First-principles data

[r2SCAN] rhombohedral MgHg₂ZnSe₄ (R3m, no. 160), +2.4% uniaxial strain along [0001] (remark: without LO-TO splitting): highest-frequency Γ mode without LO–TO splitting = 292 cm⁻¹
[PBEsol] orthorhombic Cu₃TiS₂Te₂ (Cmm2, no. 35): enthalpy of formation = -0.49 eV/atom
[PBEsol] delafossite AgGaO₂ (R-3m, no. 166), +2% uniaxial strain along [11-20], other dimensions held: theoretical min. direct gap = 1.768 eV; vs measured: unstrained AgGaO2 (Pna21): band gap = 2.2 eV (powder)
[MACE-MPA-0 (machine-learned potential)] Hg3Zn3SeTe5 (P3m1), at 1.5 GPa: volume = 31.2 A^3/atom